{"formula": "HgMgSe2", "sg": "I-42d", "case": "neutral magnesium monovacancy, 32 atoms/cell", "xc": "DFT (LDA)", "calculated largest spacing between adjacent energy levels near the Fermi level [eV]": 0.656, "calculated HOMO-LUMO energy gap ΔE_HL [eV]": 0.000}
{"formula": "2H-NiBaO3", "sg": "P6_3/mmc", "xc": "PBE0", "calculated largest spacing between adjacent energy levels near the Fermi level [eV]": 4.096, "calculated HOMO-LUMO energy gap ΔE_HL [eV]": 4.096}
{"formula": "Al6InYN8", "sg": "Pm", "case": "neutral aluminum monovacancy (site 2 of 6), 32 atoms/cell", "xc": "optB86b-vdW", "calculated largest spacing between adjacent energy levels near the Fermi level [eV]": 1.123, "calculated HOMO-LUMO energy gap ΔE_HL [eV]": 0.086}
{"formula": "GaY3S6", "sg": "Cmc2_1", "case": "germanium dopant on a gallium site, 1-in-4 replacement", "xc": "DD-r2SCANH", "calculated largest spacing between adjacent energy levels near the Fermi level [eV]": 1.479, "calculated HOMO-LUMO energy gap ΔE_HL [eV]": 1.200, "net spin magnetic moment per cell [μ_B]": 1, "max. atomic spin moment m_s [μ_B]": 0.200, "observed": "undoped GaY3S6 (Cmc21): band gap 2.88 eV (powder, optical absorption edge)"}
{"formula": "Hf4S5Te3", "sg": "Pm", "case": "neutral S vacancy (site 1 of 5), 24-atom cell", "xc": "r2SCANh", "calculated largest spacing between adjacent energy levels near the Fermi level [eV]": 0.457, "calculated HOMO-LUMO energy gap ΔE_HL [eV]": 0.457}
{"formula": "monoclinic TaLaO4", "xc": "HISS", "calculated largest spacing between adjacent energy levels near the Fermi level [eV]": 5.838, "calculated HOMO-LUMO energy gap ΔE_HL [eV]": 5.838}
{"formula": "RbHSeO4", "sg": "P1", "case": "fluorine dopant on an oxygen site (site 5 of 12), 8.33% F-doped", "xc": "DD-PBE0", "remark": "doubtful", "calculated largest spacing between adjacent energy levels near the Fermi level [eV]": 4.598}
{"formula": "BaGe2P2", "sg": "P4_2mc", "xc": "hybrid DFT (HSE06)", "calculated largest spacing between adjacent energy levels near the Fermi level [eV]": 1.244, "calculated HOMO-LUMO energy gap ΔE_HL [eV]": 1.244}
{"formula": "KCsO", "sg": "C2/m", "case": "neutral potassium self-interstitial, 36 atoms/cell", "xc": "hybrid DFT (HSE06)", "remark": "doubtful", "calculated largest spacing between adjacent energy levels near the Fermi level [eV]": 1.159, "net spin magnetic moment per cell [μ_B]": 1}
{"formula": "ZnO", "sg": "P3m1", "case": "neutral oxygen monovacancy (site 1 of 6), 36 atoms/cell", "xc": "hybrid DFT (HSE06)", "calculated largest spacing between adjacent energy levels near the Fermi level [eV]": 2.246, "calculated HOMO-LUMO energy gap ΔE_HL [eV]": 2.246, "observed": "undoped ZnO (P63mc): band gap 3.37 eV (300 K)"}
{"formula": "Ba2P7I", "sg": "P2_1/m", "xc": "DFT-PBEsol", "calculated largest spacing between adjacent energy levels near the Fermi level [eV]": 1.463, "calculated HOMO-LUMO energy gap ΔE_HL [eV]": 1.463}
{"formula": "RbSbS2", "sg": "P-1", "case": "phosphorus dopant on a sulfur site (site 3 of 4), 1-in-16 replacement", "xc": "DD-RSH-CAM", "remark": "doubtful", "calculated largest spacing between adjacent energy levels near the Fermi level [eV]": 1.670}